{"formula": "Ta2V3W", "sg": "R-3m", "case": "+2% biaxial strain in the (11-20) plane, other dimensions held", "xc": "DFT-PBEsol", "remark": "doubtful: the average over energy may be far from the value at the Fermi level itself, and can even change the other way", "density of states within about 0.2 eV of the Fermi energy [states/eV per atom]": 0.620}
{"formula": "orthorhombic GaSF", "sg": "Amm2, orthorhombic", "xc": "HSEsol", "calculated minimum direct band gap [eV]": 3.776}
{"formula": "rhombohedral Pb7STe6", "sg": "R-3m, rhombohedral", "case": "at 4 GPa", "xc": "DFT-r2SCAN", "atomic volume [Å³/atom]": 31.1}
{"formula": "rock-salt InAs", "sg": "Fm-3m", "case": "at 1 GPa", "xc": "DFT-PBEsol", "density of states within about 0.2 eV of the Fermi energy [states/eV per atom]": 0.559, "average Fermi velocity [10⁵ m/s]": 8.544}
{"formula": "rhombohedral HgGa4As4S", "sg": "R3m, rhombohedral", "xc": "HLE17", "direction-averaged hole mass m_h (harmonic mean) [m₀]": 0.085}
{"formula": "monoclinic calcium tantalum oxide Ca2Ta3O8", "sg": "C2/m, monoclinic", "xc": "DFT-PBEsol", "density of states within about 0.4 eV of the Fermi energy [states/eV per atom]": 0.262}
{"formula": "CdHfO3", "sg": "I4/mcm", "xc": "DFT-PBEsol", "E_f [eV/atom]": -2.51}
{"formula": "tetragonal EuMgBi2 intermetallic", "sg": "I4/mmm, tetragonal", "xc": "SevenNet-0 (machine-learned potential)", "remark": "without LO-TO splitting", "highest optical phonon frequency at Γ [cm⁻¹]": 196}
{"formula": "FeAl", "sg": "R-3m", "xc": "v2-sregTM", "remark": "not the ground state", "density of states within about 0.2 eV of the Fermi energy [states/eV per atom]": 0.501, "average Fermi velocity [10⁵ m/s]": 4.941, "spin polarization ratio near the Fermi energy [%]": -36.15, "highest spin magnetic moment among all atomic sites [μ_B]": 2.179, "experimental value": "FeAl (Pm-3m): ordered moment = 0 μB (for Fe)"}
{"formula": "tetragonal AmOCl", "sg": "P4/nmm, tetragonal", "case": "uniaxially strained by +2.25% along [110], zero transverse strain", "xc": "PBEsol+SOC", "remark": "doubtful", "density of states within about 0.2 eV of the Fermi energy [states/eV per atom]": 1.557}
{"formula": "NpCo2Ge2", "sg": "I4/mmm", "xc": "HSE12s", "calculated band gap [eV]": 0.00}
{"formula": "orthorhombic V11Mo intermetallic", "sg": "Immm, orthorhombic", "xc": "HSE12s", "remark": "doubtful: it relaxed to a cell whose proportions differ from the given one's by over 8%", "atomic volume [Å³/atom]": 13.2}
{"formula": "ZrNbSnS6", "sg": "P-31c", "xc": "rev-vdW-DF2", "density of states within about 0.4 eV of the Fermi energy [states/eV per atom]": 0.260}
{"formula": "rhombohedral lead cadmium selenide Pb3Cd2Se5", "sg": "R-3m, rhombohedral", "xc": "SevenNet-0 (machine-learned potential)", "B_0 [GPa]": 50}
{"formula": "monoclinic HfPt2Se5Te", "sg": "Cm, monoclinic", "xc": "r2SCAN+rVV10", "mean bond length between the Hf site and its 8 nearest neighbours [angstrom]": 2.882}
{"formula": "MnFe4Pd2Ni", "sg": "P4/mmm", "case": "-1.2% uniaxial strain along [100]", "xc": "DFT-PBEsol", "atomic volume [Å³/atom]": 12.3}
{"formula": "rhombohedral calcium nickel manganese oxide Ca3NiMnO6", "sg": "R-3c, rhombohedral", "case": "(11-20) in-plane biaxial strain of -2.4%", "xc": "DFT-HSE06", "remark": "not the ground state", "net magnetic moment μ [μB/atom]": 0.45}
{"formula": "rhombohedral magnesium ytterbium tungsten oxide Mg2YbWO6", "sg": "R3, rhombohedral", "xc": "mBEEF", "electron effective mass [m₀]": 2.12}
{"formula": "orthorhombic MgRh4In3 intermetallic", "sg": "Cmmm, orthorhombic", "case": "lattice fixed to that of MgRh4Al3", "xc": "DFT-r2SCAN", "density of states within about 0.2 eV of the Fermi energy [states/eV per atom]": 0.151}
{"formula": "monoclinic barium strontium cadmium oxide BaSr2Cd3O6", "sg": "C2, monoclinic", "xc": "DFT-PBEsol", "remark": "doubtful", "direction-averaged hole mass m_h (harmonic mean) [m₀]": 3.827}
{"formula": "cubic cesium potassium vanadium bromide Cs2KVBr6", "sg": "Fm-3m, cubic", "case": "FM state", "xc": "WC", "net magnetic moment μ [μB/atom]": 0.20}
{"formula": "MgGa2HfO6", "sg": "R3", "case": "-1.5% uniaxial strain along [0001]", "xc": "DFT-HSE06", "unit-cell parameter a [angstrom]": 5.145, "c [angstrom]": 13.58, "crystal density [g/cc]": 7.012, "mean nearest-neighbour (NN) spacing [angstrom]": 1.946, "shortest center-to-vertex distance in the Mg coordination polyhedron [angstrom]": 2.055, "maximum first-shell Mg–neighbour separation r_max [angstrom]": 2.137}
{"formula": "tetragonal Fe6GaTl intermetallic", "sg": "P4/mmm, tetragonal", "xc": "DFT-HSE06", "remark": "doubtful: it relaxed to a cell whose proportions differ from the given one's by over 8%", "E_f [eV/atom]": 0.08}
{"formula": "orthorhombic Fe3CoNi8 intermetallic", "sg": "Cmmm, orthorhombic", "xc": "DFT (LDA)", "net magnetic moment μ [μB/atom]": 1.22}